With PBEsol, we obtain for Cs2Li2PtO4 (C2/m, #12) a cell volume per atom of 14.1 Å3/atom.
Calculations on ScPdCu2Ni2 (Imm2, #44) with PBEsol yield a cell volume per atom of 12.8 Å3/atom.
With r²SCAN, we obtain for BiGaF6 (R-3, #148) (-0.5% equibiaxial strain in (11-20)) a cell volume per atom of 14.4 Å3/atom.
With HSEsol, we obtain for Li4RaSb2 (R-3m, #166) a cell volume per atom of 24.9 Å3/atom.
Calculations on MoWSi4 (Cmmm, #65) with r2SCAN+SOC yield a cell volume per atom of 13.4 Å3/atom.
Calculations on Zr3TiN4O2 (Cm) with PBEsol yield a cell volume per atom of 12.9 Å3/atom.
With PET-MAD-S 1.6 (machine-learned potential), we obtain for BaAl2AgGe (I4mm) a cell volume per atom of 22.7 Å3/atom.
Calculations on Pb3ZnS3Se (P3m1, #156) with r²SCAN yield a cell volume per atom of 30.9 Å3/atom.
With MS-PBEl, we obtain for PdAg7 (Fm-3m, #225) a cell volume per atom of 16.8 Å3/atom.
With PET-OMAD-S (machine-learned potential), we obtain for α-Ti (P63/mmc) (+1% biaxial strain in the (10-10) plane) a cell volume per atom of 16.9 Å3/atom. In experiments on unstrained Ti (P63/mmc), the volume is 17.64 Å³/atom (diffraction).
With optB88-vdW, we obtain for La4Lu (R-3m) (at 2 GPa) a cell volume per atom of 34.2 Å3/atom.
Calculations on Ti3NbAl4 (Pm, #6) with r²SCAN yield a cell volume per atom of 16.2 Å3/atom.